Compound, Space group, Method, Remark, Result, experiment
tetragonal MgBi₂O₆, "P4₂/mnm, tetragonal", PBE0-1/3, -, calculated largest E_g near the Fermi energy 2.838 eV; calculated HOMO-LUMO gap 2.838 eV, "optical gap 1.8 eV (at an unstated temperature, on a degenerate n-type polycrystal)"
tetragonal ordered In₀.₅Al₀.₅S, "I4/mcm, tetragonal", GGA-PBEsol, -, C33 123.8 GPa; C44 25.33 GPa; ν_H 0.228; polycrystalline longitudinal elastic wave velocity v_l 4.439 km s⁻¹; polycrystalline transverse sound velocity 2.636 km s⁻¹; Debye temperature derived from elastic moduli 309.7 K, -
orthorhombic TiRh₆Al₅, "Cmmm, orthorhombic", PET-MAD-S 1.6 (machine-learned potential), -, isotropic shear modulus μ (Hill approximation) 88.74 GPa; Young's modulus (Voigt–Reuss–Hill average) 228.8 GPa; ν_H 0.289; polycrystalline longitudinal elastic wave velocity v_l 6.044 km s⁻¹; polycrystalline transverse sound velocity 3.292 km s⁻¹; Debye temperature derived from elastic moduli 458.9 K, -
Rb4Al3In3, Imm2, PBEsol+D3(BJ), doubtful: it includes the strain energy of another functional's geometry, E_f 0.03 eV atom⁻¹, -